Simulation summary

Compound & Symmetry & Case & Method & Remark & Result & observed \\
\hline
Au3Al2RhS6 & C2/m & - & MGGAC & - & electron effective mass 0.44 mₑ & - \\
ReMoSSe3 & P3m1 & - & PBEsol+SOC & - & calculated energy band gap 0.00 eV & - \\
γ-InSe & - & - & r²SCAN+D3(BJ) & - & mean atomic volume 29.6 A^3/atom & - \\
Sc6O & #162 & - & HSE06 hybrid DFT & - & electronic density of states near the Fermi level (within about 0.2 eV) 1.079 states/eV per atom; Hill shear modulus 40.22 GPa; isotropic Young's modulus in the Voigt–Reuss–Hill (VRH) scheme 101.7 GPa; stiffness matrix element C11 128.8 GPa; stiffness matrix element C12 55.01 GPa; stiffness matrix element C13 33.93 GPa & - \\
α-AgGaO2 & R-3m & -1% uniaxial strain along [11-20] & DD-r²SCANH & - & calculated minimum vertical band gap 3.886 eV & unstrained AgGaO2 (Pna21): band gap 2.2 eV (powder) \\
BaGe2F6 & #71 & - & r2SCAN meta-GGA & - & formation energy -2.66 eV/atom & - \\
SrCaNCl & #160 & - & r2SCAN meta-GGA & - & electron effective mass 0.57 mₑ & - \\
MgLa2ZrO6 & #146 & - & r2SCAN meta-GGA & doubtful & direction-averaged hole mass mh (harmonic mean) 1.157 mₑ & - \\